Calculated properties

ordered Hf0.5Zr0.5N in R-3m, temperature: 1200, phases: crystal | r²SCAN | V_cryst (AIMD, 1200 K) 12.23 Å3/atom
Th2N2Te in I4/mmm | r²SCANh | total (electronic + ionic) dielectric constant 31.4
ordered Ta0.25Nb0.75 in Fm-3m | r²SCAN | Fermi velocity (RMS average) 6.30 10⁵ m/s | ωp (E ∥ a) 8.83 eV | ħω_p,b 8.83 eV | plasma frequency along the c axis 8.83 eV
palladium silicide in P-62m | r²SCAN, intrinsic part, bands filled at 300 K | r2SCAN spin Hall conductivity with spin polarization parallel to the spin current 270 ħ/e S/cm | spin Hall conductivity σSH from the r2SCAN meta-GGA -98 ħ/e S/cm
Ti4TaN5 in I4/m | r²SCAN with the coupling to phonons | r2SCAN Sommerfeld coefficient 18.00 mJ/(mol K²)
AlTa7N8(100) slab in Fm-3m | r²SCAN | surface energy 1.22 J/m^2
RbErZnSe3 in Cmcm | Boltzmann equation in the hybrid HSE06 | coherence fraction κC/κL at room temperature (HSE06, BTE) 8.67 % | lattice thermal conductivity anisotropy κ_max/κ_min at room temperature (HSE06) 5.28 | smallest principal value of the lattice thermal conductivity tensor at room temperature (HSE06) 0.35 W/(m·K) | mean fractional phonon linewidth ⟨Γ/ω⟩ at room temperature from HSE06 3.2 % | orientationally averaged κph at room temperature from the BTE with HSE06 force constants 1.09 W/(m·K)
Rb3In2As2 in Immm | r²SCAN+rVV10 | bulk modulus B0 23 GPa
Sr4Pd5PtP6 in Immm | the bands' velocities (r²SCAN, with PBEsol's spin-orbit correction) | plasma energy ħω_p (r2SCAN) 2.84 eV
La3AlTe6 in Cmc21 | HSE | theoretical electronic band gap 1.77 eV
CaHgO2 in R-3m | r²SCAN | mean atomic volume 17.2 Å3/atom
Tl2SrO4 in Pnma | G₀W₀@r²SCAN | theoretical Eg^dir (G0W0, no excitonic effects) 1.22 eV
langasite-type calcium gallogermanate | r²SCAN | shear modulus G 50 GPa | E 132 GPa
Nd6TaO12 in P-1 | r²SCAN with the gap of HSE06, with independent particles | film k at 193 nm 0.43 | film RI at 193 nm 2.73
ordered Cd0.5Zn0.5S in P-4m2 | HSE | theoretical direct band gap 2.58 eV
gallium arsenate in P2/c | r²SCAN | mean atomic volume 9.3 Å3/atom [experimental value: GaAsO4 (P3121): volume = 13.61 Å³/atom (173 K, diffraction)]
Ga7AlO12 in P-1 | DD-RSH-CAM with spin-orbit coupling | theoretical electronic band gap 5.95 eV
SrCa3Ti4O12 in Pm | HSE | mass density 4.34 g cm⁻³ | E_hull (compound itself excluded from the hull) 10 meV per atom
BiIrSe in P213 | Meep, on r²SCAN+rVV10 with the gap of HSE06 | 193 nm extinction ratio as a wire-grid polarizer 21.9 dB | wire-grid polarizer transmittance at 193 nm 32 %
YCu2P2 in P-3m1 | G₀W₀@r²SCAN | hot-electron lifetime at 2 eV (G0W0) 13.9 fs | G0W0 electron inelastic mean free path at 2 eV 6.7 nm | G0W0 electron inelastic mean free path at 5 eV 1.9 nm | G0W0 quasiparticle lifetime of holes 2 eV below the Fermi level 3.5 fs | hot-hole inelastic mean free path λh at 2 eV from one-shot GW 1.0 nm
Mg3Se2S in Cc | strained cells' stresses (r²SCAN) | AMSET input longitudinal modulus 78 GPa
Sm3NiSi2(001) slab in Pnma | r²SCAN | work function Φ 3.37 eV
β-MoB in Cmcm, (150) surface | r²SCAN | work function Φ 4.64 eV
Sc3AsS2 in Immm | r²SCAN | mean atomic volume 18.6 Å3/atom